DFT results

When Si₄CSn₃ (Pm) (+0.8% [100] uniaxial strain) is calculated with r2SCAN meta-GGA, the lattice constant a is 5.694 angstrom, the lattice constant b is 3.862 angstrom, the cell length c is 8.016 angstrom, the crystallographic density Dx is 4.526 g/cm3, the ⟨dNN⟩ is 2.242 angstrom and the shortest bond length from Si to its first coordination sphere is 1.907 angstrom.

When ReZrSe₄ (P-6m2) is calculated with PBE+D3(BJ), the lattice constant a is 3.501 angstrom, the cell length c is 12.35 angstrom, the crystallographic density Dx is 7.515 g/cm3, the ⟨dNN⟩ is 2.601 angstrom, the shortest bond length from Se to its first coordination sphere is 2.539 angstrom and the longest Se–X distance (X = first-shell neighbor) is 2.663 angstrom.

When Sn2GeSi7 (R3m) is calculated with rev-vdW-DF2, the ΔEf is 0.13 eV per atom.

We ran HSE06@PBE on B1 lithium chloride (under biaxial strain of +1.6% in the (110) plane) and found that its computed lowest direct band-gap energy E_dir is 7.657 eV. Measurements on unstrained LiCl (rock salt, Fm-3m) find a band gap of 9.4 eV (mostly low-temperature values).

We ran GGA-PBEsol on B2 AlIr (Pm-3m) (remark: doubtful) and found that its density of states N(E) averaged over approximately EF ± 0.2 eV is 0.269 states/eV per atom.

We ran GW (G0W0@PBE) on alpha-quartz silica (under biaxial strain of +1.5% in the (11-20) plane) and found that its computed lowest direct band-gap energy E_dir is 9.174 eV. In experiments on unstrained SiO2 (P42/mnm), the optical gap is 8.75 eV (single crystal, 290 K, optical absorption threshold).

We ran GGA-PBEsol on MnPtMgO₄ (Imma) (AFM, alternating (110) planes) and found that its V/N is 11.4 Å^3/atom.

When AlPdTiAs (Pmn2₁) (+1.6% [010] uniaxial strain) is calculated with GGA-PBE, the density of states N(E) averaged over approximately EF ± 0.2 eV is 0.647 states/eV per atom, the elastic strain energy is 1.350 meV/atom and the uniaxial stress (tension positive) is 1.636 GPa.

We ran PET-OMat-S (machine-learned potential) on Cd₅S₃Te₂ (R3m) and found that its bulk modulus B0 is 44 GPa.

When tantalum pentoxide (Cmmm) (P2/m symmetry prior to optimization) is calculated with GLLB-SC, the computed band gap is 4.45 eV. Measurements on Ta2O5 (phase not stated) find a band gap of 3.9 eV.

When MnCd₂SeTe₂ (Imm2) (under biaxial strain of -2% in the (001) plane) is calculated with GGA-PBEsol (remark: doubtful: the gap is so narrow that the bands may be inverted), the hole conductivity effective mass (directional harmonic mean) is 0.103 mₑ.

When chalcopyrite silver aluminum selenide (I-42d) is calculated with revTPSS, the computed lowest direct band-gap energy E_dir is 1.408 eV. Experiment gives AgAlSe2 (I-42d) a band gap of 2.5 eV.

We ran GGA-PBEsol on GeSi₂O₆ (C222) (under biaxial strain of +1.6% in the (001) plane) and found that its lattice constant a is 5.214 angstrom, its lattice constant b is 9.175 angstrom, its cell length c is 5.543 angstrom, its crystallographic density Dx is 2.816 g/cm3, its ⟨dNN⟩ is 1.631 angstrom and its shortest bond length from Ge to its first coordination sphere is 1.734 angstrom.

When Pd₅Pt₄Fe₂Mn (Pmmm) is calculated with DFT-LDA, the density of states N(E) averaged over approximately EF ± 0.4 eV is 0.971 states/eV per atom, the spin polarisation near the Fermi level is -22.21 % and the maximum atom-resolved spin moment is 3.565 Bohr magnetons.

We ran B3LYP on Sn₃GeO₄ (Cm) (at 3 GPa) and found that its computed band gap is 2.48 eV.

When Nb₂CN (P-3m1) (under biaxial strain of +1% in the (0001) plane) is calculated with GGA-PBEsol, the lowest q = 0 optical phonon frequency ν_opt (minus sign if imaginary) is 168.7 cm⁻¹.

We ran SevenNet-l3i5 (machine-learned potential) on InAlO₃ (R-3c) and found that its lowest q = 0 optical phonon frequency ν_opt (minus sign if imaginary) is -151.1 cm⁻¹.

We ran r2SCAN meta-GGA on ZrVCN (R3m) and found that its ΔEf is -1.14 eV per atom.

We ran GGA-PBEsol on KCaHfNbO6 (F-43m) and found that its lattice constant a is 8.061 angstrom, its crystallographic density Dx is 5.663 g/cm3 and its ⟨dNN⟩ is 2.158 angstrom.

We ran GGA-PBE on Y₂Sc₃N₅ (R-3m) (lattice parameters set to Sc₃In₂N₅ values) and found that its density of states N(E) averaged over approximately EF ± 0.2 eV is 0.024 states/eV per atom.

When alpha-calcium (at 4 GPa) is calculated with GGA-PBEsol, the density of states N(E) averaged over approximately EF ± 0.2 eV is 1.077 states/eV per atom, the mean Fermi speed is 2.912 10⁵ m/s, the direction-averaged Drude plasma frequency is 2.254 eV and the direction-averaged ρλ is 23.95 10⁻¹⁶ Ω m².

We ran GGA-PBE on SnSiO₄ (C222₁) and found that its bulk modulus B0 is 14 GPa.

We ran PBE+D3(BJ) on AuI (P42/ncm) (+3% biaxial strain in the (001) plane) and found that its lattice constant a is 4.398 angstrom, its cell length c is 13.34 angstrom, its crystallographic density Dx is 8.337 g/cm3, its ⟨dNN⟩ is 2.621 angstrom, its shortest bond length from Au to its first coordination sphere is 2.621 angstrom and its longest Au–X distance (X = first-shell neighbor) is 2.621 angstrom. Measurements on unstrained AuI (P42/ncm) find a density of 8.25 g/cm³ (293 K, pycnometry). Measurements on unstrained AuI (tetragonal, P42/ncm) find a = 4.35, c = 13.73 Å (powder).

We ran DFT-LDA on Zn₂CdMgO₄ (Pmm2) and found that its Debye characteristic temperature from elastic data is 360.1 K.

We ran GGA-PBE on GeSb (Fm-3m) and found that its V/N is 24.5 Å^3/atom.

When Sn₂CuPt (P-3m1) is calculated with GGA-PBEsol, the V/N is 19.2 Å^3/atom.

We ran MACE-MPA-0 (machine-learned potential) on hexagonal lanthanum oxysulfide (sheared by +6.75% between the [11-20] and [1-100] axes) and found that its elastic strain energy is 11.13 meV/atom and its shear stress component is 2.668 GPa.

We ran DFT-LDA on In₃P₂Sb (I-4m2) and found that its V/N is 27.6 Å^3/atom.

When NbW₃C₄ (P4/mmm) is calculated with rev-vdW-DF2, the density of states N(E) averaged over approximately EF ± 0.2 eV is 0.483 states/eV per atom.

We ran DFT-LDA on a 2D sheet of W₃ReSe₆Te₂ and found that its density of states N(E) averaged over approximately EF ± 0.2 eV is 0.199 states/eV per atom.

We ran PET-OMat-S+D3(BJ) (machine-learned potential) on a 2D sheet of MgSn₃O₄ (+1.5% in-plane biaxial strain) and found that its elastic strain energy is 4.206 meV/atom and its mean in-plane 2D stress (positive = tensile) is 1.166 N/m.

When Sn₂Cu₃Pd₃ (R-3m) is calculated with MACE-MPA-0 (machine-learned potential), the lowest q = 0 optical phonon frequency ν_opt (minus sign if imaginary) is 58.48 cm⁻¹.